We ran PET-OMAD-S (machine-learned potential) on InPS (P21/m) and found that its arithmetic mean of the Voigt and Reuss shear moduli is 30.78 GPa, its Young's modulus (Voigt–Reuss–Hill average) is 79.59 GPa, its Poisson's ratio (Hill) is 0.293, its v_L (polycrystal) is 4.623 km/s, its shear sound speed (polycrystalline) is 2.502 km/s and its θ_D^el is 306.1 K.
When Lu3HfPd4 (Cm) (+1.6% [001] uniaxial strain, lateral dimensions fixed) is calculated with MGGAC, the calculated band gap is 0.00 eV.
We ran r2SCAN on Ge7Si3C4 (R3m) and found that its DOS within ~0.4 eV of E_F is 0.126 states/eV per atom.
We ran PBEsol+DMFT on TiAg5 (P4/mmm) and found that its largest lasting magnetic moment of any d shell in the paramagnetic regime is 0.594 Bohr magnetons, its largest instantaneous d-shell moment m_inst is 1.776 Bohr magnetons and its mass enhancement m*/m is 1.360.
We ran PBEsol on LiYCu4 (F-43m) (remark: without LO-TO splitting) and found that its highest-frequency Γ mode without LO–TO splitting is 329 cm⁻¹.
We ran PBEsol on Cd3Zn3S4Te2 (P3m1) and found that its E_form is -0.57 eV atom⁻¹.
When La2Hf2O7 (C2/m) is calculated with PBEsol (remark: doubtful), the direction-averaged hole mass m_h (harmonic mean) is 1.686 m₀.
When CdGeP2 chalcopyrite ((001)-plane biaxial strain: -1%) is calculated with PBEsol, the cell volume per atom is 21.9 Å³/atom. When unstrained CdGeP2 (I-42d) is measured, the volume is 22.15 Å³/atom (diffraction).
When BaSrPH (P63mc) is calculated with HSE06, the calculated minimum direct energy gap is 2.622 eV.
We ran optB88-vdW on SrNbNO2 (Ima2) and found that its calculated minimum direct energy gap is 0.570 eV. In experiments on SrNbNO2 (perovskite, I4/mcm), the band gap is 1.8 eV (powder, UV-vis diffuse reflectance spectroscopy).
We ran HSEsol on Zr2Ta2CN (P2/m) and found that its cell volume per atom is 14.7 Å³/atom.
We ran r2SCAN+SOC on GaInNAs (Pmn21) (-1% biaxial strain in the (001) plane) and found that its DOS within ~0.2 eV of E_F is 0.016 states/eV per atom, its strain energy is 1.572 meV per atom and its average in-plane stress (tensile positive) is -1.355 GPa.
When Sc2Ni3Pt (R-3m) is calculated with SevenNet-l3i5 (machine-learned potential), the lowest zone-centre optic mode frequency (negative when imaginary) is 61.46 cm⁻¹.
When Hf2CN (Pnnm) is calculated with HSEsol, the cell volume per atom is 11.8 Å³/atom.
We ran SevenNet-0 (machine-learned potential) on NaAgTe (F-43m) and found that its bulk modulus K is 31 GPa.
When MgTiNi2 (Fm-3m) (on the lattice of MgZrNi2) is calculated with r2SCAN, the mean NN distance is 2.688 Å and the average of the 8 shortest interatomic distances from the Ti site is 2.688 Å.
When Si5C3Ge2 (I-4m2) is calculated with AM05 (remark: doubtful: it includes the strain energy of another functional's geometry), the E_form is 0.21 eV atom⁻¹.
When CeCuGe (P63/mmc) is calculated with PET-OMat-S (machine-learned potential) (remark: without LO-TO splitting), the highest-frequency Γ mode without LO–TO splitting is 225 cm⁻¹.
When In2H2IBr3 (P3m1) (constrained to the Sc2H2IBr3 lattice) is calculated with HISS, the calculated band gap is 0.00 eV.
We ran MS2 on Sc4TiO4 (I4/m) and found that its DOS within ~0.2 eV of E_F is 0.604 states/eV per atom.
When Ga2AlP2As (P-3m1) is calculated with optB86b-vdW, the DOS within ~0.2 eV of E_F is 0.436 states/eV per atom.
When Ga2TaAsO8 (Cmmm) ((010)-plane biaxial strain: -3.6%) is calculated with r2SCAN (remark: without LO-TO splitting), the highest-frequency Γ mode without LO–TO splitting is 1017 cm⁻¹.
We ran r2SCAN+SOC on Li3Zn (P63/mmc) and found that its cell volume per atom is 16.6 Å³/atom.
When Ti2Co (I4/mmm) (under 4 GPa) is calculated with PBEsol (remark: without LO-TO splitting), the highest-frequency Γ mode without LO–TO splitting is 343 cm⁻¹.